Calculated properties

| crystal | space group | system | experimental value | functional | remark | result |
|---|---|---|---|---|---|---|
| HfTaC2 | P4/nmm, no. 129 | - | HfTaC2 (alloy, Fm-3m): Young's modulus = 559.3 GPa | DFT (r2SCAN) | - | D(E) averaged from about 0.2 eV below to about 0.2 eV above EF 0.213 states/eV per atom; G_Hill 223.9 GPa; aggregate Young's modulus Y (VRH) 534.2 GPa; elastic stiffness coefficient c11 571.6 GPa; elastic stiffness coefficient c12 179.5 GPa; elastic stiffness coefficient c13 114.9 GPa |
| CaAl2Se4 | I-4, no. 82 | - | - | DFT (PBEsol) | doubtful | directional harmonic mean hole mass ⟨1/mh*⟩⁻¹ 1.465 m₀ |
| face-centered cubic lithium | - | - | a = 4.4 Å (fcc, 78 K, cold worked), density = 0.5445 g/cm³ (ccp, 78 K) | DFT (PBEsol) | - | lattice parameter a 4.308 Å; D_calc 0.577 g/cm3; avg. NN distance rNN 3.046 Å; mean separation ⟨d⟩ between lithium and its 12 closest neighbors 3.046 Å |
| rock-salt strontium telluride | - | pressure: 2 GPa | SrTe (Fm-3m) at ambient pressure: smallest direct gap = 3.6 eV (optical spectroscopy) | PBE+D3 | - | calculated band-gap energy 1.57 eV |